Calculated properties

Calculations on LiInS2 (Pmn21) with GGA-PBEsol (remark: without LO-TO splitting) yield a highest zone-center phonon frequency of 423 cm⁻¹. When LiInS2 (Pna21) is measured, the highest zone-centre phonon is 400 cm⁻¹ (at room temperature, by infrared reflectivity, on a single crystal).

With rVV10, we obtain for H3SBr (R3m) (-3% uniaxial strain along [1-100]) (remark: doubtful: it relaxed to a cell whose proportions differ from the given one's by over 8%; without LO-TO splitting) a highest zone-center phonon frequency of 2129 cm⁻¹.

With GGA-PBEsol, we obtain for CaGaAlSe2S2 (P21) (+1.6% biaxial strain in the (010) plane) (remark: without LO-TO splitting) a highest zone-center phonon frequency of 437 cm⁻¹.

Calculations on Pb2SeTe (P4/nmm) (+1.6% biaxial strain in the (001) plane) with PET-OMat-S (machine-learned potential) (remark: without LO-TO splitting) yield a highest zone-center phonon frequency of 123 cm⁻¹.

Calculations on RbReCl6 (R-3) (on the lattice of CsReCl6) with GGA-PBEsol (remark: without LO-TO splitting) yield a highest zone-center phonon frequency of 371 cm⁻¹.

Calculations on Pd4Se (P-421c) (-1% biaxial strain in the (001) plane) with GGA-PBEsol (remark: without LO-TO splitting) yield a highest zone-center phonon frequency of 235 cm⁻¹.

With GGA-PBEsol, we obtain for Ba3As2 (P-3m1) (remark: without LO-TO splitting) a highest zone-center phonon frequency of 134 cm⁻¹.

Calculations on Nb2Co3Cu (R-3m) with HSE (remark: doubtful: the cells may be in different spin or electronic states, so their differences needn't come from the stated change; without LO-TO splitting) yield a highest zone-center phonon frequency of 406 cm⁻¹.

Calculations on ZnAl2SeTe3 (P1) with MACE-MPA-0 (machine-learned potential) (remark: without LO-TO splitting) yield a highest zone-center phonon frequency of 331 cm⁻¹.

With optPBE-vdW, we obtain for ZrSSe (P21/m) (-0.75% biaxial strain in the (100) plane) (remark: without LO-TO splitting) a highest zone-center phonon frequency of 307 cm⁻¹.

Calculations on AlB2-type ZrB2 (P6/mmm) (+2.25% shear strain between [11-20] and [1-100]) with GGA-PBEsol (remark: without LO-TO splitting) yield a highest zone-center phonon frequency of 817 cm⁻¹.

Calculations on h-TiAl2 (+4.5% shear strain between [100] and [001]) with HSE (remark: without LO-TO splitting) yield a highest zone-center phonon frequency of 378 cm⁻¹.

With GGA-PBEsol, we obtain for KAsF6 (R-3) (remark: without LO-TO splitting) a highest zone-center phonon frequency of 656 cm⁻¹. Experiment gives KAsF6 (R-3) a highest zone-centre phonon of 703 cm⁻¹ (powder, infrared absorption).

With GGA-PBEsol, we obtain for Heusler InLaAg2 (remark: without LO-TO splitting) a highest zone-center phonon frequency of 135 cm⁻¹.

With r²SCAN, we obtain for Sc2SbAsO6 (R3m) (+0.8% biaxial strain in the (10-10) plane) (remark: without LO-TO splitting) a highest zone-center phonon frequency of 757 cm⁻¹.

With PET-OMAD-S (machine-learned potential), we obtain for zeta′-Au5Sn (at 5 GPa) (remark: without LO-TO splitting) a highest zone-center phonon frequency of 153 cm⁻¹.

Calculations on NiBiIn4 (P4/mmm) with GGA-PBEsol (remark: without LO-TO splitting) yield a highest zone-center phonon frequency of 180 cm⁻¹.

Calculations on CsRb3Se2 (P-4m2) with GGA-PBEsol (remark: without LO-TO splitting) yield a highest zone-center phonon frequency of 107 cm⁻¹.

Calculations on CuInSn (P42/mmc) with DFT-LDA (remark: without LO-TO splitting) yield a highest zone-center phonon frequency of 188 cm⁻¹.

Calculations on α-As2Te3 (C2/m) (-2% biaxial strain in the (001) plane) with rVV10 (remark: without LO-TO splitting) yield a highest zone-center phonon frequency of 183 cm⁻¹. In the lab, unstrained As2Te3 (alpha, monoclinic, C2/m) shows a highest zone-centre phonon of 200 cm⁻¹ (powder, 300 K, Raman spectroscopy).

Calculations on GaAlAsSb (Pmm2) (at 4.5 GPa) with r²SCAN (remark: without LO-TO splitting) yield a highest zone-center phonon frequency of 373 cm⁻¹.

Calculations on Sc5FePo6 (P-31m) with GGA-PBEsol (remark: not the ground state; without LO-TO splitting) yield a highest zone-center phonon frequency of 219 cm⁻¹.

With MACE-MPA-0 (machine-learned potential), we obtain for KLuO2 (P63/mmc) (+2.25% shear strain between [1-100] and [11-20]) (remark: without LO-TO splitting) a highest zone-center phonon frequency of 518 cm⁻¹.

With HSE, we obtain for C54 NbSi2 (remark: without LO-TO splitting) a highest zone-center phonon frequency of 443 cm⁻¹.